First-principles data

Mo (Im-3m) (started as Fmmm) was studied in spline MEAM (force field), where its energy relative to the body-centred cubic (bcc) structure equals 0.00 meV per atom.
cubic WO3 (-1% biaxial strain in the (001) plane) was studied in rSCAN, where its E(ε) − E(0) equals 6.839 meV per atom and its average in-plane stress (tensile positive) equals -7.522 GPa.
Within GGA-PBEsol, Hf5CN4 (R-3m) (+2% biaxial strain in the (0001) plane) is found to have a volume of 12 Å³ per atom.
Within r2SCAN+rVV10, h-BN is found to have an electron effective mass of 0.54 m_e.
Within r2SCAN meta-GGA, MoCo3 (Pm-3m) (remark: doubtful) is found to have a volume of 11 Å³ per atom. Experiment gives MoCo3 (P63/mmc) a volume of 11.69 Å³/atom (diffraction).
Within r2SCAN meta-GGA, B3AsSb2 (I-4m2) is found to have a theoretical lowest direct bandgap of 0.885 eV.
Within PET-OMat-S (machine-learned potential), MgSnN2 (No. 156) (on the lattice of MgGeN2) is found to have an incompressibility of 218 GPa.
Within PBE+D3(BJ), CuSnO2 (No. 99) is found to have a volume of 15 Å³ per atom.
Within rSCAN, an atomically thin sheet of HfPtS4 (+0.5% biaxial strain in its plane) is found to have an ionization potential (IP) of 6.5 eV.
Within GGA-PBE, HfGeZr2O8 (No. 1) (-1.5% uniaxial strain along [100]) is found to have a unit-cell edge length a of 4.998 Å, a b lattice parameter of 5.128 Å, a c of 5.422 Å, a mass density of 6.777 g/cm³, a mean distance to the closest neighbouring atom of 1.961 Å and a shortest Ge nearest-neighbour distance of 1.825 Å.
Within GGA-PBEsol, an atomically thin sheet of Hf2ZrS2Se4 (-1% biaxial strain in its plane) is found to have an ionization potential (IP) of 5.6 eV.
Within CHGNet 0.3.0 (machine-learned potential), W2MoSi6 (No. 21) (+3% biaxial strain in the (001) plane, other dimensions held) (remark: without LO-TO splitting) is found to have a maximum zone-center phonon frequency (no LO-TO splitting) of 285 1/cm.
YSc2N3 (No. 164) was studied in GGA-PBE, where its electronic density of states near the Fermi level (within about 0.2 eV) equals 0.019 states/eV per atom.
ZrTa (No. 65) was studied in MACE-MPA-0 (machine-learned potential) (remark: doubtful: it relaxed to a cell whose proportions differ from the given one's by over 8%), where its volume equals 20 Å³ per atom.
PtFe (No. 221) was studied in GGA-PBE (remark: not the ground state), where its electronic density of states near the Fermi level (within about 0.2 eV) equals 1.284 states/eV per atom, its average Fermi velocity equals 3.355 10⁵ m/s, its spin polarisation near the Fermi level equals -76.42 % and its largest single-site spin moment (m_max) equals 3.261 μ_B. Experiment gives PtFe (chemically ordered) an ordered moment of 2.8 μB (for Fe, neutron diffraction).
Ru2Ni5Ge2Si2 (No. 156) was studied in GGA-PBEsol, where its unit-cell edge length a equals 3.965 Å, its c equals 10.10 Å, its mass density equals 8.416 g/cm³ and its mean distance to the closest neighbouring atom equals 2.342 Å.
Within PET-MAD-S 1.6 (machine-learned potential), MgCd2S3 (No. 186) (+2% biaxial strain in the (10-10) plane) is found to have an E(ε) − E(0) of 4.917 meV per atom and an average in-plane stress (tensile positive) of 1.598 GPa.
TiSe2O6 (P21/c) (+3% biaxial strain in the (100) plane, other dimensions held) was studied in r2SCAN+D3(BJ)-ATM, where its E(ε) − E(0) equals 8.430 meV per atom and its average in-plane stress (tensile positive) equals 3.041 GPa.
MgAuN (No. 216) was studied in GGA-PBEsol, where its formation energy from the elements equals 0.3 eV per atom.
Within HSE06@PBE, K2GeAs2 (No. 72) (+1% biaxial strain in the (001) plane) is found to have a theoretical E_gap of 1.5 eV.
Within GGA-PBEsol, an atomically thin sheet of CoPd5I2 is found to have a theoretical E_gap of 0.0 eV.
Within CHGNet 0.3.0 (machine-learned potential), FeCo3 (No. 25) (+0.5% biaxial strain in the (001) plane) is found to have a volume of 11 Å³ per atom.
Zn2AsI (R3m) was studied in GGA-PBEsol, where its unit-cell edge length a equals 4.156 Å, its c equals 21.46 Å, its mass density equals 5.160 g/cm³, its mean distance to the closest neighbouring atom equals 2.468 Å, its shortest As nearest-neighbour distance equals 2.345 Å and its largest As–ligand distance in the first coordination shell equals 2.401 Å.
Within HSEsol, Ge2BiAsTe5 (No. 156) (P3m1 order with 40% unlike pairs) (remark: doubtful: it includes the strain energy of another functional's geometry) is found to have a total energy minus that of the P3m1 configuration in which 20% of pairs are unlike of 3.342 meV per atom.